AuAg2In [P4/mmm] by LDA → DOS within ~0.4 eV of EF 0.320 states/eV per atom
VNi2Ga [P4/mmm] by r²SCAN → DOS within ~0.2 eV of EF 0.913 states/eV per atom, mean magnitude of the group velocity on the Fermi surface 3.232 10⁵ m/s
LaPdAgAl2 [Cmme], substitutional gallium on the aluminum site (Ga_{Al}) (5-fold site), 1-in-12 replacement by r²SCAN → DOS within ~0.4 eV of EF 0.619 states/eV per atom
RhPt4Cu7 [P-3m1], substitutional gold on the copper site (Au_{Cu}) (site 4 of 4), Au doping level: 14.3% by PBEsol → DOS within ~0.4 eV of EF 0.597 states/eV per atom
Ti2Au2C [R-3m], (10-11) surface, 5.2 Å film by HISS (remark: doubtful: it includes the strain energy of another functional's geometry) → surface formation energy 1.68 J/m^2
Hf2WTiO8(010) [Imm2], 10.1 Å slab by LDA → net magnetic moment μ 0.01 μB/atom
dimagnesium silicate (Mg2SiO4) [P-3m1], substitutional boron on the silicon site (B_{Si}), 1-in-6 replacement by HSE06 (remark: doubtful: it includes the strain energy of another functional's geometry) → ΔE_sub 4.35 eV
cadmium(II) oxide (CdO) [Pm-3n] by MACE-MPA-0 (machine-learned potential) → formation energy from the elements -1.10 eV atom⁻¹ [experimental value: CdO (Fm-3m): formation enthalpy -258.4 kJ/mol (298 K, Kubaschewski thermochemical tables)]